First-principles data

We ran r2SCAN on a sheet of HfTaS2Se2 (+1.2% biaxial strain in its plane) and found that its density of electronic states g(E) within roughly 0.2 eV on either side of the Fermi level is 0.366 states/eV per atom, its E_strained − E_unstrained is 3.212 meV atom⁻¹ and its average in-plane stress (tensile positive) is 1.205 N/m.

We ran GFN1-xTB (tight binding) on tetragonal Nb5 Se4 (I4/m) and found that its density of electronic states g(E) within roughly 0.2 eV on either side of the Fermi level is 1.504 states/eV per atom.

We ran PBEsol on Ti5WCo4 (P4/mmm) and found that its density of electronic states g(E) within roughly 0.2 eV on either side of the Fermi level is 1.021 states/eV per atom.

We ran r2SCAN on tetragonal Co2 Sn1 Zr2 (P4/mbm) (uniaxial strain ∥ [001]: +3%) and found that its density of electronic states g(E) within roughly 0.2 eV on either side of the Fermi level is 0.842 states/eV per atom, its E_strained − E_unstrained is 5.318 meV atom⁻¹ and its uniaxial stress (tension positive) is 3.247 GPa.

When CsFeO2 (Pbca) is measured, the ordered moment is 3.9 μB (for Fe, neutron powder diffraction). When CsFeO2 (Fd-3m) is calculated with LDA (remark: not the ground state), the density of electronic states g(E) within roughly 0.2 eV on either side of the Fermi level is 0.720 states/eV per atom, the electron spin polarization in an energy window around EF is -32.97 % and the highest spin moment of any atom is 2.425 μB.

As measured, Fe0.5Ni0.5 (alloy, Fm-3m) has an ordered moment of 2.6 μB (for Fe, neutron diffraction and magnetometry). We ran PBEsol on cubic Fe1 Ni1 (Pm-3m) and found that its density of electronic states g(E) within roughly 0.2 eV on either side of the Fermi level is 1.569 states/eV per atom, its ⟨vF⟩ is 2.418 10⁵ m/s, its electron spin polarization in an energy window around EF is -81.47 % and its highest spin moment of any atom is 2.691 μB.

We ran LDA on In2B2N3As (P3m1) (remark: doubtful) and found that its density of electronic states g(E) within roughly 0.2 eV on either side of the Fermi level is 0.425 states/eV per atom.

We ran r2SCAN on cubic Pt1 Sn1 Y1 (F-43m) and found that its density of electronic states g(E) within roughly 0.2 eV on either side of the Fermi level is 0.963 states/eV per atom, its ⟨vF⟩ is 3.342 10⁵ m/s, its polycrystalline shear modulus in the Voigt-Reuss-Hill approximation is 35.78 GPa, its Hill-averaged Young's modulus is 96.11 GPa, its elastic constant C11 is 166.4 GPa and its elastic constant C12 is 70.03 GPa.

When Ta4Ni (I4/m) (on the lattice of Ta4Rh) is calculated with r2SCAN, the density of electronic states g(E) within roughly 0.2 eV on either side of the Fermi level is 1.052 states/eV per atom.

When tetragonal Ir1 Ni3 Si4 Zr2 (P-4m2) (+1% isotropic strain within the (001) plane) is calculated with PBEsol, the density of electronic states g(E) within roughly 0.2 eV on either side of the Fermi level is 0.387 states/eV per atom.

We ran LDA on tetragonal Ba2 F2 O2 Pt1 (I4/mmm) ((110) in-plane biaxial strain of -3.6%, no out-of-plane cell relaxation) and found that its density of electronic states g(E) within roughly 0.2 eV on either side of the Fermi level is 0.391 states/eV per atom.

When hexagonal Rh3 W1 (P63/mmc) is calculated with vdW-DF-cx, the density of electronic states g(E) within roughly 0.2 eV on either side of the Fermi level is 0.762 states/eV per atom.